DFT results

We ran DFT (LDA) on a neutral Sb vacancy (site 1 of 2) in a sheet of Sb3Se4 (28-atom cell) (remark: doubtful) and found that its WF is 5.52 eV.

We ran PBEsol+D3(BJ) on a (010) slab of La₆Ag₅Al (~8 Å thick ({110} of the parent cubic lattice), outermost Ag replaced by Mg) (remark: doubtful) and found that its D(E) averaged from about 0.2 eV below to about 0.2 eV above E_F is 1.226 states/eV per atom.

When Si₂GeO₆ (C2, monoclinic) is calculated with DFT (PBEsol), the B_0 is 35 GPa.

Experimentally, Cu2ZnGeS4 (I-4) has a refractive index of 2.65 (at 886 nm, variable-angle spectroscopic ellipsometry). We ran M05-2X on wurtzstannite Cu₂ZnGeS₄ and found that its lowest photon energy hν with α ≥ 10 μm⁻¹ is 5.153 eV, its 589 nm reflectivity is 15.13 %, its optical constant n at 589 nm is 2.273, its extinction coefficient k at 589 nm is 0.000, its optical constant n at 193 nm is 2.867 and its extinction coefficient k at 193 nm is 0.681.